rutile (TiO2) (under uniaxial strain of -2% in the [100] direction) was studied in GFN1-xTB (tight binding), where its calculated bandgap energy equals 1.44 eV. Experimentally, unstrained TiO2 (rutile, P42/mnm) has a band gap of 3.05 eV. cuprite Cu2O (under uniaxial strain of +2% in the [110] direction) was studied in PBE0, where its calculated bandgap energy equals 2.77 eV. As measured, unstrained Cu2O (Pn-3m) has a band gap of 2.17 eV (0 K). Within DFT (PBEsol), delta′-NbN (P63/mmc, no. 194) is found to have a unit-cell parameter a of 2.958 angstrom, a cell parameter along the c axis of 5.504 angstrom, a calculated density of 8.516 g/cm³, an average nearest-neighbor distance ⟨dNN⟩ of 2.193 angstrom, a shortest center-to-vertex distance in the Nb coordination polyhedron of 2.193 angstrom and a d_max from Nb to its first coordination shell of 2.193 angstrom. Experimentally, it has a = 2.968, c = 5.535 Å (δ', anti-NiAs type, nominal formula, NbNx). Experimentally, NbN (phase not stated) has a density of 8470 kg/m³. 2H-Ag ((11-20) biaxial strain, ε = -0.75%) was studied in EAM (force field), where its volume per atom equals 17.1 Å³ per atom. In the lab, unstrained Ag (P63/mmc) shows a volume of 17.81 Å³/atom (diffraction). Ag2TeO3 (C2/m) (-3% uniaxial strain along [100]) was studied in HSE06@PBE, where its calculated bandgap energy equals 2.51 eV. Within GFN1-xTB (tight binding), beta-CuCl is found to have a volume per atom of 20.9 Å³ per atom. As measured, it has a volume of 21.25 Å³/atom (diffraction). V6GaSn (Pm-3) (spins alternating (111) planes) was studied in SCAN, where its calculated bandgap energy equals 0.00 eV. Within optB88-vdW, Li5TaO5 (C2/m, no. 12) (under uniaxial strain of +1.6% in the [100] direction, other dimensions fixed) is found to have an E_strained − E_unstrained of 1.272 meV/atom and a tension-positive uniaxial stress of 2.499 GPa. NaLiMn4S8 (F-43m, no. 216) (under biaxial strain of +1% in the (110) plane, other dimensions fixed) was studied in DFT (PBEsol), where its calculated bandgap energy equals 0.00 eV. Within DFT (PBEsol), Mg5S2Se2Te (I4mm) is found to have a volume per atom of 20.4 Å³ per atom. Within PET-OMat-S (machine-learned potential), TiFeAs (P-62m, no. 189) is found to have a volume per atom of 13.9 Å³ per atom. In2Ga2Bi3F3 (R3, no. 146) was studied in DFT-LDA, where its formation enthalpy equals -0.91 eV atom⁻¹. KFeF3 (I4/mcm) was studied in DFT (PBEsol) (remark: doubtful), where its highest spin magnetic moment among all atomic sites equals 3.385 μB. Measurements on KFeF3 (perovskite, Pm-3m) find an ordered moment of 4.4 μB (for Fe, neutron diffraction). CrNiSe2 (P-3m1) (at 5 GPa) was studied in DFT (PBE), where its density of states N(E) averaged over approximately EF ± 0.2 eV equals 0.580 states/eV per atom, its average vF equals 3.307 10⁵ m/s, its spin polarization near the Fermi level equals 52.73 % and its highest spin magnetic moment among all atomic sites equals 2.665 μB. Within r²SCAN+rVV10, PbSi3C2Ge2 (P3m1, no. 156) is found to have a density of states N(E) averaged over approximately EF ± 0.2 eV of 0.157 states/eV per atom. Within WC, AlNbO4 (P21/c, no. 14) (remark: doubtful: it includes the strain energy of another functional's geometry) is found to have a formation enthalpy of -2.67 eV atom⁻¹. Within DFT (PBEsol), Heusler VCo2Sn is found to have an elastic tensor component C12 of 171.3 GPa, an elastic tensor component C44 of 104.4 GPa, a highest spin magnetic moment among all atomic sites of 1.017 μB, a ν (Hill average) of 0.341, a longitudinal sound speed in the polycrystalline material of 5.639 km/s and a polycrystalline shear wave velocity of 2.770 km/s. Within optB88-vdW, HfNb5N6 (P-6m2, no. 187) is found to have a calculated bandgap energy of 0.00 eV. Within DFT-LDA, MoHfP2 (P-3m1, no. 164) is found to have a volume per atom of 15.3 Å³ per atom. W3Mo2CrN6 (C2/m, no. 12) ((001) biaxial strain, ε = +1.2%) was studied in DFT (PBE), where its density of states N(E) averaged over approximately EF ± 0.4 eV equals 0.467 states/eV per atom, its spin polarization near the Fermi level equals 12.74 %, its highest spin magnetic moment among all atomic sites equals 2.077 μB, its E_strained − E_unstrained equals 5.993 meV/atom and its mean biaxial stress (tension positive) equals 8.041 GPa. AsSe (Fm-3m, no. 225) (with the lattice vectors of AsTe) was studied in DFT (PBE), where its average nearest-neighbor distance ⟨dNN⟩ equals 2.967 angstrom and its average nearest-neighbor distance at the 6-coordinate Se site equals 2.967 angstrom. PbBi2ZrO6 (I-42m) was studied in rSCAN, where its calculated bandgap energy equals 0.21 eV. SrI2 (Pnma) (-1.5% uniaxial strain along [100]) was studied in DFT (PBE), where its d_max from Sr to its first coordination shell equals 3.468 angstrom and its strain averaged over the two transverse directions equals 0.457 %. IrCuAl6 (P-6m2, no. 187) was studied in WC (remark: doubtful: it includes the strain energy of another functional's geometry), where its formation enthalpy equals -0.29 eV atom⁻¹.